Y₂BaSi₃O₁₀ (No. 11) was studied in r2SCAN, where its average volume per atom equals 13.6 Å³ per atom. In experiments on it, the volume is 13.51 Å³/atom (293 K, diffraction).
α-tungsten monoboride was studied in r2SCAN, where its average volume per atom equals 10.3 Å³ per atom. When WB (I41/amd) is measured, the volume is 10.27 Å³/atom (diffraction).
Within r2SCAN, Cd₁₅Mg₂K₂ (No. 166) is found to have an average volume per atom of 24.0 Å³ per atom.
Pd₂PbO₄ (No. 88) was studied in PBEsol, where its average volume per atom equals 12.2 Å³ per atom.
PtRh₄Sr₂B₄ (No. 69) was studied in r2SCAN, where its average volume per atom equals 14.4 Å³ per atom.
Within r2SCAN, TaGaAl2 (I4/mmm) is found to have an average volume per atom of 15.6 Å³ per atom.
ordered CdTe₀.₅S₀.₅ (No. 160) was studied in HSE06+D3, where its average volume per atom equals 28.8 Å³ per atom.
Hf₂NiN₂ (No. 164) was studied in r2SCAN, where its average volume per atom equals 14.2 Å³ per atom.
Within PBE0, chromium trifluoride (No. 167) is found to have an average volume per atom of 12.4 Å³ per atom.
Ca₃Se₂S (No. 9) was studied in r2SCAN+rVV10, where its average volume per atom equals 33.4 Å³ per atom.
Within r2SCAN+rVV10, BVO (No. 52) is found to have an average volume per atom of 12.7 Å³ per atom. When BiVO4 (Pbcn) is measured, the volume is 13.44 Å³/atom (diffraction).
GdSbTe₃ (No. 160) was studied in r2SCAN+rVV10, where its average volume per atom equals 33.7 Å³ per atom.
AlZnON (No. 26) was studied in r2SCAN, where its average volume per atom equals 11.0 Å³ per atom.
Within r2SCAN+rVV10, NaAsTe₂ (No. 5) is found to have an average volume per atom of 30.1 Å³ per atom.
Within r2SCAN+rVV10, NaH3Se2O6 (P21/c) is found to have an average volume per atom of 11.4 Å³ per atom.
Within r2SCAN, half-Heusler BiCoZr is found to have an average volume per atom of 19.7 Å³ per atom.